Calculated properties

## TiAl2 [Cmmm]
PET-MAD-S 1.6 (machine-learned potential) results
lowest optical phonon frequency at Γ (imaginary shown as negative): 214.7 cm⁻¹

## MoWSnSe6 [Cm]
rVV10 results
DOS within ~0.2 eV of EF: 0.357 states/eV per atom
Voigt–Reuss–Hill shear modulus: 14.61 GPa
Young's modulus (Voigt–Reuss–Hill average): 38.42 GPa
Poisson's ratio from the Hill-averaged bulk and shear moduli: 0.315

## WTa2HfO10 [P4mm], +5.4% shear, axes [110] and [001]
HSE06 results
nearest-neighbor distance averaged over all atoms: 1.842 Å
minimum distance from Ta to its nearest neighbors: 1.802 Å
longest Ta bond length in the first coordination shell: 1.904 Å

## GaAl3N4 [P63mc]
DD-RSH-CAM results
calculated bandgap energy: 5.77 eV
experimental value: Al0.75Ga0.25N (alloy, wurtzite, P63mc): band gap 5.25 eV (film, 300 K, deep-UV photoluminescence)

## VMgCaI6 [P312], (0001) biaxial strain, ε = +2%
HSE06+D3 results
lowest optical phonon frequency at Γ (imaginary shown as negative): 44.69 cm⁻¹

## SiSn [P3m1], +2.4% biaxial strain parallel to (10-10), zero out-of-plane strain
vdW-DF-cx results
DOS within ~0.2 eV of EF: 0.189 states/eV per atom

## rock-salt cadmium(II) selenide, (001) biaxial strain, ε = -1%
HSE12 results
lowest optical phonon frequency at Γ (imaginary shown as negative): 65.96 cm⁻¹

## Al2Ga2SrBa [P4mm]
r2SCAN results
remark: doubtful
DOS within ~0.2 eV of EF: 0.154 states/eV per atom